{"formula": "Hf2Ti3N5", "sg": "C2/m", "case": "-1.6% biaxial strain in the (001) plane", "xc": "SevenNet-0 (machine-learned potential)", "V/N [A^3/atom]": 10.4}
{"formula": "ordered Ge0.5Si0.5O2", "sg": "C2", "case": "+3% axial strain in the [001] direction", "xc": "r2SCAN", "V/N [A^3/atom]": 16.7}
{"formula": "Ni2GaAs (nickel gallium arsenide)", "sg": "Pmn21", "xc": "MACE-MPA-0 (machine-learned potential)", "V/N [A^3/atom]": 13.9}
{"formula": "Zr4CN3", "sg": "Pm-3m", "case": "-4.5% biaxial strain parallel to (001)", "xc": "PBEsol", "V/N [A^3/atom]": 11.2}
{"formula": "PbF4", "sg": "I4/mmm", "case": "at 2 GPa", "xc": "PBE+D3(BJ)", "V/N [A^3/atom]": 14.4, "measured": "PbF4 (I4/mmm) at ambient pressure: volume = 14.48 Å³/atom (diffraction)"}
{"formula": "Ti2HfCN2", "sg": "Imm2", "xc": "PET-OMAD-S (machine-learned potential)", "V/N [A^3/atom]": 10.3}
{"formula": "MgCu2-type ScAl2", "xc": "PET-OMAD-S (machine-learned potential)", "V/N [A^3/atom]": 17.8}
{"formula": "La3Ta2N3O4", "sg": "I-4m2", "xc": "MACE-MPA-0 (machine-learned potential)", "V/N [A^3/atom]": 14.2}